DFT results

## NaCl-type tin monosulfide
DFT (PBEsol) results
cell volume per atom: 23.7 Å^3/atom
observed: volume = 24.39 Å³/atom (diffraction)

## monoclinic Ni₃AgSn₃ (Cm, monoclinic)
HSE06 hybrid DFT results
cell volume per atom: 17.2 Å^3/atom

## hexagonal titanium carbide (P-6m2, hexagonal)
WC results
cell volume per atom: 10.6 Å^3/atom
observed: TiC (Fm-3m): volume = 10.13 Å³/atom (diffraction)

## tetragonal lead zinc tungstate (I4/m, tetragonal)
r2SCAN meta-GGA results
cell volume per atom: 12.8 Å^3/atom

## hexagonal CeNi₂Al₃ (P6/mmm, hexagonal)
r2SCAN meta-GGA results
cell volume per atom: 16.0 Å^3/atom

## hexagonal TlCuO₂ (P6₃/mmc, hexagonal)
SevenNet-l3i5 (machine-learned potential) results
cell volume per atom: 15.9 Å^3/atom

## SrB6 (Pm-3m)
DFT (PBEsol) results
cell volume per atom: 10.4 Å^3/atom

## trigonal SiBi₄Se₇ (P-3m1, trigonal), -4.5% biaxial strain parallel to (0001)
rVV10 results
cell volume per atom: 27.2 Å^3/atom

## triclinic C₉H₅N (P-1, triclinic), at p = 2 GPa
rVV10 results
cell volume per atom: 9.6 Å^3/atom
observed: C9H5N (P-1) at ambient pressure: volume = 11.57 Å³/atom (173 K, diffraction)

## hexagonal diamond silicon (P6₃/mmc, hexagonal)
Tersoff (force field) results
cell volume per atom: 20.0 Å^3/atom
observed: Si (Fd-3m): volume = 20.02 Å³/atom (diffraction)

## tetragonal MgScTi₄Co₆ (I4/mmm, tetragonal), at p = 10 GPa
DFT (PBEsol) results
cell volume per atom: 12.4 Å^3/atom

## orthorhombic BaSr₂Zn₄ (Immm, orthorhombic)
PET-OMat-S (machine-learned potential) results
cell volume per atom: 30.9 Å^3/atom

## rhombohedral BaCrF₆ (R-3m, rhombohedral), spins antiparallel between neighbouring (10-11) planes
r2SCAN meta-GGA results
cell volume per atom: 13.8 Å^3/atom
observed: BaCrF6 (R-3m): volume = 13.83 Å³/atom (diffraction)

## trigonal LaHfSbO₆ (P312, trigonal), -1% biaxial strain parallel to (11-20)
r2SCAN meta-GGA results
cell volume per atom: 14.2 Å^3/atom

## hexagonal RbYbS₂ (P6₃/mmc, hexagonal)
SCAN+rVV10 results
cell volume per atom: 25.7 Å^3/atom
observed: RbYbS2 (R-3m): volume = 26.11 Å³/atom (293 K, diffraction)

## TiVIr6 (P-6m2), at 20 GPa
SevenNet-0 (machine-learned potential) results
cell volume per atom: 13.5 Å^3/atom